ThCr2Si2-type SrCo2P2 (I4/mmm): calculated and measured properties

### Lattice constant a
| source | value | notes |
|---|---|---|
| expt. | 3.794 Å | ThCr2Si2 type |
| expt. | 3.794 Å | uncollapsed tetragonal ThCr2Si2-type, 300 K, single crystal XRD |
| expt. | 3.776 Å | synchrotron powder X-ray diffraction at 10 K |
| PBEsol | 3.735 Å | calculated |
| PBE | 3.789 Å | calculated |

### Lattice constant c
| source | value | notes |
|---|---|---|
| expt. | 11.612 Å | uncollapsed tetragonal ThCr2Si2-type, 300 K, single crystal XRD |
| expt. | 11.61 Å | diffraction |
| expt. | 11.625 Å | synchrotron powder X-ray diffraction at 10 K |
| PBEsol | 11.44 Å | calculated |
| PBE | 11.59 Å | calculated |

### Volume
| source | value | notes |
|---|---|---|
| expt. | 16.71 Å³/atom | diffraction |
| PET-OMat-S (machine-learned potential) | 16.57 Å³/atom | calculated |
| MACE-MPA-0 (machine-learned potential) | 16.76 Å³/atom | calculated |
| r2SCAN+rVV10 | 16.25 Å³/atom | calculated |
| TPSS | 16.36 Å³/atom | calculated |
| PBEsol | 15.99 Å³/atom | calculated |
| r2SCAN | 16.47 Å³/atom | calculated |
| SevenNet-0 (machine-learned potential) | 16.71 Å³/atom | calculated |
| PBE | 16.64 Å³/atom | calculated |